Computed values

| formula | symmetry | system | method | remark | vacuum work function [eV] | observed |
|---|---|---|---|---|---|---|
| L12 Pt3Zn(111) surface | - | 4.5-Å-thick slab | PW91 | - | 5.32 | - |
| ordered In0.5Ga0.5P(11-20) surface | #166 | 7.5-Å-thick slab | LDA | - | 4.97 | - |
| CuC2N2S2 | - | nanosheet | r2SCAN | - | 5.79 | - |
| body-centered cubic niobium(110) surface | - | 9.2-Å-thick slab | SCAN | - | 4.59 | work function 4.63 eV ((110) face) |
| MnP-type NiSi | Pnma | (100) surface, 10.2 Å film | RPBE | - | 4.57 | NiSi (Pnma): work function 4.84 eV (approximate value) |
| antimony telluride | - | point defect Sb(Te)^{0} (3-fold site) in a sheet, 35-atom supercell | HSE06 | doubtful | 5.34 | - |
| HfZrCN(11-20) surface | #160 | 4.9-Å-thick slab | PBE | - | 3.30 | - |
| Ba2IrO4 | - | film, in (001) orientation,, thickness: approx. 13 Å, indexing: ordered cell, substitution: Pb for outermost Ba | r2SCAN | - | 4.03 | - |
| silicon carbide(11-20) surface | #166 | 13.9-Å-thick slab | r2SCAN | - | 4.89 | SiC (phase not stated): work function 4.4 eV |
| Sr2CuO2Br2 | I4/mmm | (100) surface, 10.0 Å film | LDA | - | 4.00 | - |
| B2 iron rhodium(110) surface | #221 | 8.4-Å-thick slab | LDA | - | 5.19 | - |
| platinum(111) surface | #225 | 11.5-Å-thick slab | PBE | - | 5.65 | work function 5.85 eV (single crystal, (111) face, UPS) |
| MoPt2-type VPt2 | Immm | (001) surface, 8.4 Å film | PBEsol | - | 5.30 | - |
| HfVSe4 | C2/m | sheet, 2 layers | PBE+D3(BJ) | - | 5.36 | - |
| NbW2Mo3(100) surface | #12 | 19.0-Å-thick slab | r2SCAN | - | 4.08 | - |
| Ge3C | P3m1 | (11-20) surface, 3.6 Å film | r2SCAN | - | 4.47 | - |